Simulation summary

Task: estimate the r²SCAN+D3(BJ) result for monoclinic PtS₄Ta in #10 (at 1 GPa).
Answer: volume 19.4 Å³/atom

Q: What does PBEsol give for Ni2Cu2Al3 in I4mm (-2.4% biaxial strain in the (001) plane)?
A: The volume is 11.9 Å³/atom.

Q: What does PET-OMat-S (machine-learned potential) give for NbMo2Si3C6 in P3m1?
A: The volume is 11.9 Å³/atom.

Q: What does r²SCAN-L give for tetragonal Al₄FeNi₂ in #139?
A: The volume is 13.2 Å³/atom.

Task: estimate the PBEsol result for orthorhombic AuSi₂Sr in #63.
Answer: volume 20.6 Å³/atom

Task: estimate the LDA result for hexagonal Bi₂Ge₂Te₅ (under biaxial strain of -2.4% in the (0001) plane).
Answer: volume 29.0 Å³/atom

Task: estimate the optPBE-vdW result for Hf3ZrSe3Te5 in P3m1 (at 1 GPa).
Answer: volume 28.7 Å³/atom

Task: estimate the HSE06 result for Fe2Ni9Pb in P4/mmm.
Answer: volume 12.0 Å³/atom

Task: estimate the r²SCAN+rVV10 result for monoclinic PdSe₃Sn in #12.
Answer: volume 26.5 Å³/atom

Q: What does N12 give for rhombohedral Cd₂HfO₆Ti in #146 (-3% axial strain in the [0001] direction)?
A: The volume is 12.1 Å³/atom.

Task: estimate the PET-MAD-S 1.6 (machine-learned potential) result for orthorhombic Ge₃Si₄Sn in #38 (at 1 GPa).
Answer: volume 22.5 Å³/atom

Q: What does HSE06 give for CdHgZn2S4 in C2?
A: The volume is 22.6 Å³/atom.

Task: estimate the LDA result for tetragonal GaNi₅P in #123 (under biaxial strain of +2% in the (100) plane).
Answer: volume 11.0 Å³/atom

Task: estimate the HSE06 result for tetragonal Ag₂Pt₅Zr in #139.
Answer: volume 16.2 Å³/atom

Q: What does PBEsol give for orthorhombic CdS₃SeZn₃ in #25?
A: The volume is 21.2 Å³/atom.

Task: estimate the revTPSS result for lanthanum stannate pyrochlore.
Answer: volume 14.1 Å³/atom

Q: What does EAM (force field) give for Ta5Pd2 in I4/mmm (+3.6% uniaxial strain along [100])?
A: The volume is 17.6 Å³/atom.

Task: estimate the TPSS result for Bi2SO6 in Cmce.
Answer: volume 11.9 Å³/atom

Q: What does r2SCAN give for Sr3Ga3Ge2TaO14 in P321 (+1% biaxial strain in the (0001) plane)?
A: The volume is 13.8 Å³/atom.

Task: estimate the PBEsol result for hexagonal AgLiP₂Sr₂ in #187.
Answer: volume 22.2 Å³/atom

Task: estimate the r²SCAN+rVV10 result for C4MnNS5 in C2/c (at 4 GPa).
Answer: volume 17.7 Å³/atom

Q: What does MACE-MPA-0 (machine-learned potential) give for orthorhombic CoPt in #62?
A: The volume is 13.5 Å³/atom.
Experimentally, CoPt (P4/mmm) has a volume of 13.34 Å³/atom (diffraction).

Task: estimate the PBEsol result for tetragonal Ba₃Mg₄Sr in #123.
Answer: volume 38.2 Å³/atom

Q: What does SevenNet-l3i5+D3(BJ) (machine-learned potential) give for rhombohedral Ge₂H₂S₃ in #148 (under biaxial strain of -0.75% in the (0001) plane) (remark: doubtful: it relaxed to a cell whose proportions differ from the given one's by over 8%)?
A: The volume is 19.6 Å³/atom.

Q: What does r2SCAN give for tetragonal Cu₃Ni₄Zn in #139?
A: The volume is 11.1 Å³/atom.

Task: estimate the PBEsol result for orthorhombic Al₆Co₅ in #71.
Answer: volume 12.1 Å³/atom

Task: estimate the r²SCAN+D3(BJ) result for InSb2Se4 in C2/m (C2/m order with 47% unlike pairs).
Answer: volume 26.5 Å³/atom

Q: What does HSE06 give for rhombohedral Cd₂Ga₃Zn₃ in #155 (under biaxial strain of +1% in the (0001) plane)?
A: The volume is 18.8 Å³/atom.

Q: What does Tersoff (force field) give for GeSi5 in P3m1?
A: The volume is 20.4 Å³/atom.

Task: estimate the r2SCAN result for orthorhombic C₃Ti₂Zr in #71.
Answer: volume 11.2 Å³/atom

Task: estimate the HSE06 result for Nb10W in C2/m.
Answer: volume 17.6 Å³/atom

Q: What does rev-vdW-DF2 give for CuClI in P-1 (-0.75% uniaxial strain along [100])?
A: The volume is 25.6 Å³/atom.